First-principles data

Within MACE-MPA-0 (machine-learned potential), Y2ScNiZn2 (P2/m) is found to have an average volume per atom of 20.4 Å^3/atom. Within r²SCAN+rVV10, Pb$_2$Sn$_2$Se$_2$STe (Amm2) is found to have an average volume per atom of 28.0 Å^3/atom. Within PBEsol, Pd$_6$Ge$_2$Sb (P$\bar{6}$2m) is found to have an average volume per atom of 15.4 Å^3/atom. La2Sc2BiSb (I4mm) was studied in r2SCAN, where its average volume per atom equals 29.5 Å^3/atom. CeCoC$_2$ (Cc) was studied in SevenNet-0 (machine-learned potential), where its average volume per atom equals 12.7 Å^3/atom. Sn$_2$TeSe$_6$ (C2/m) was studied in rVV10, where its average volume per atom equals 27.9 Å^3/atom. Within r2SCAN, tetragonal rutile stannic oxide is found to have an average volume per atom of 12.1 Å^3/atom. In the lab, SnO2 (P42/mnm) shows a volume of 11.91 Å³/atom (diffraction). gersdorffite-Pca21 (nickel sulfarsenide) was studied in MACE-MPA-0 (machine-learned potential), where its average volume per atom equals 15.4 Å^3/atom. Experimentally, NiAsS (P213) has a volume of 15.28 Å³/atom (diffraction). Within r2SCAN, Nb$_2$PdPtGe$_2$ (Pmc2$_1$) is found to have an average volume per atom of 15.9 Å^3/atom. Within r2SCAN, Fe$_6$BSiGe (P$\bar{6}$) is found to have an average volume per atom of 11.0 Å^3/atom. Within HSE06, TaW$_2$Al (Immm) (remark: doubtful: it relaxed to a cell whose proportions differ from the given one's by over 8%) is found to have an average volume per atom of 16.3 Å^3/atom. Within PBEsol, Bi$_4$S$_3$O$_3$ (Cc) is found to have an average volume per atom of 23.3 Å^3/atom. Sr$_2$RuH$_6$ (Fm$\bar{3}$m) was studied in LDA, where its average volume per atom equals 11.5 Å^3/atom. In experiments on it, the volume is 12.19 Å³/atom (diffraction). Within r2SCAN, Ra$_4$TeSH$_4$ (Cmmm) is found to have an average volume per atom of 27.6 Å^3/atom. Within PBEsol, TaNbNi$_2$Al$_4$ (Cm) is found to have an average volume per atom of 14.4 Å^3/atom. Within PBEsol, Ba$_2$ThCu$_2$S$_5$ (C2/m) is found to have an average volume per atom of 22.9 Å^3/atom. Experimentally, it has a volume of 23.49 Å³/atom (100 K, diffraction). Within MACE-MPA-0+D3(BJ) (machine-learned potential), BiSF (Pnma) is found to have an average volume per atom of 18.2 Å^3/atom. Within PBEsol, AgSbS$_3$ (C2/m) is found to have an average volume per atom of 23.2 Å^3/atom. Ti$_2$TaWCo$_8$Ni$_4$ (Fmm2) was studied in EAM (force field), where its average volume per atom equals 12.3 Å^3/atom. InAlTe3 (R3m) was studied in vdW-DF3-opt1, where its average volume per atom equals 28.3 Å^3/atom. Within PBEsol, CeAl$_2$Ge$_2$ (P$\bar{3}$m1) is found to have an average volume per atom of 21.1 Å^3/atom. RbBrF (Fmmm) was studied in SevenNet-l3i5 (machine-learned potential), where its average volume per atom equals 28.6 Å^3/atom. Within PBEsol, Be$_2$ZnTe$_3$ (Cc) is found to have an average volume per atom of 23.8 Å^3/atom. Within r2SCAN, K$_2$PbSn$_2$Se$_4$ (C2/m) is found to have an average volume per atom of 31.2 Å^3/atom.